Computed values

omega-phase Ti, -0.5% uniaxial strain along [11-20]; spline MEAM (force field); volume 17.2 Å³ per atom; vs experiment: unstrained Ti (P63/mmc): volume 17.64 Å³/atom (diffraction)
ordered Cd0.75Hg0.25Te (R3m, rhombohedral); r2SCAN; volume 35.4 Å³ per atom
SrHfBi2Sb4 (P4/mmm, tetragonal), at 3 GPa; PBEsol (remark: doubtful: the k-mesh, or the interpolation on it, may be too coarse); density of states at the Fermi level 0.742 states/eV per atom
Li2TaNbO6 (R-3, rhombohedral), -2% uniaxial strain along [1-100]; PBEsol; mean transverse strain 0.436 %
CuAu-ordered Ga0.5Al0.5N, +1% biaxial strain in the (001) plane; MACE-MPA-0+D3(BJ) (machine-learned potential); energy relative to the unstrained cell 1.666 meV/atom; mean in-plane stress, positive in tension 2.417 GPa
Gd3Fe2AlGe2 (Cmcm); PBE+U; magnetic moment 2.35 μB per atom
Mn3FeNi4 (P4/mmm), -2% biaxial strain in the (001) plane; PET-OMat-S (machine-learned potential); volume 11.9 Å³ per atom
MoRe (Cmm2, orthorhombic); PET-OMAD-S (machine-learned potential); volume 15.0 Å³ per atom
YAlO3 (R32); HSE06; theoretical band gap 5.94 eV
VNb3N4 (R-3m, rhombohedral); r2SCAN; density of states within about 0.2 eV of the Fermi level 0.567 states/eV per atom
beta-Co; PBEsol; magnetic moment 1.63 μB per atom; vs experiment: saturation moment per atom 1.7 μB (fcc, approximate value)
Ta2CSi (Pmmn, orthorhombic), at 3 GPa; PBEsol; density of states within about 0.2 eV of the Fermi level 0.540 states/eV per atom
BaLaMn2O6 (P4/mmm), spins ferromagnetic; PBEsol; magnetic moment 0.70 μB per atom; vs experiment: BaLaMn2O6 (A-site ordered perovskite, tetragonal, P4/mmm): saturation moment per atom 0.6 μB (in 5 T field, magnetization)
AlBNAs (P-6m2), on the lattice of GaBNAs; PBE0@PBE; theoretical smallest direct gap 1.605 eV
ordered In0.75Ga0.25S (Pm, monoclinic); PBE+D3(BJ); volume 24.9 Å³ per atom
Ga4Te2SeS (P3m1, trigonal); MACE-MPA-0+D3(BJ) (machine-learned potential); elastic constant C44 12.08 GPa
ordered Zr0.5Ti0.5Se2, nanosheet; LDA; theoretical band gap 0.00 eV
Cu2PbNP (P4/mmm, tetragonal), at 6 GPa; r2SCAN; theoretical band gap 0.00 eV
Sn3PbSi (R3m, rhombohedral); PBE; density of states within about 0.2 eV of the Fermi level 0.166 states/eV per atom
Sr2SnNbO6 (P4/mmm, tetragonal); PBEsol; density 5.982 g/cm³; mean distance to the nearest neighbour 2.186 Å; lattice constant a 4.051 Å; lattice constant c 8.167 Å; mean distance from the Sn site to its 6 nearest neighbours 2.045 Å
hexagonal FeGe (P6/mmm), no spin; PBE (remark: doubtful); density of states within about 0.4 eV of the Fermi level 1.518 states/eV per atom
Ta4V3C7 (R-3m, rhombohedral); PBE; lattice constant a 3.094 Å; lattice constant c 52.33 Å; density 11.03 g/cm³; mean distance to the nearest neighbour 2.165 Å; shortest distance from V to its first shell of neighbours 2.129 Å; longest distance from V to its first shell of neighbours 2.134 Å
GaBNP (P-6m2, hexagonal), +1.6% uniaxial strain along [11-20]; PBE+D3(BJ); mean transverse strain -0.300 %
NiCuZn2 (Pmmm, orthorhombic), +2.4% biaxial strain in the (010) plane, other dimensions held; PBE (remark: doubtful); energy relative to the unstrained cell 11.14 meV/atom
AlB2-type TaB2 (P6/mmm, hexagonal), +3.38% shear strain between [11-20] and [1-100]; PW91; density of states within about 0.2 eV of the Fermi level 0.344 states/eV per atom; mean Fermi velocity 8.491 10⁵ m/s; energy relative to the unstrained cell 7.386 meV/atom; shear stress 7.410 GPa
MoTeO6 (Pmn21, orthorhombic), -1% biaxial strain in the (010) plane; rev-vdW-DF2 (remark: doubtful); density of states within about 0.4 eV of the Fermi level 0.166 states/eV per atom
2H-ZnSe; PBE+D3(BJ); theoretical smallest direct gap 1.341 eV; vs experiment: band gap 2.8 eV (wurtzite, 300 K, direct)
thortveitite-type In2Ge2O7, +1.8% shear strain between [100] and [010]; PBEsol; hole mass (harmonic mean over directions) 1.225 m_e; energy relative to the unstrained cell 0.648 meV/atom; shear stress 0.872 GPa
Hf3N2O3 (Cmcm, orthorhombic), at 6 GPa; PBE; longest distance from Hf to its first shell of neighbours 2.284 Å; change in volume -3.020 %
Mo6AgS8 (R-3), +1.5% uniaxial strain along [1-100]; PBE (remark: doubtful); density of states within about 0.4 eV of the Fermi level 0.546 states/eV per atom
Co3Ag3Sn2 (Pmm2, orthorhombic), -1% biaxial strain in the (100) plane; PBE (remark: doubtful: the k-mesh, or the interpolation on it, may be too coarse); largest spin moment on one atom 1.564 μB
MgZn5O6 (P-4m2); PBE0@PBE; theoretical smallest direct gap 3.385 eV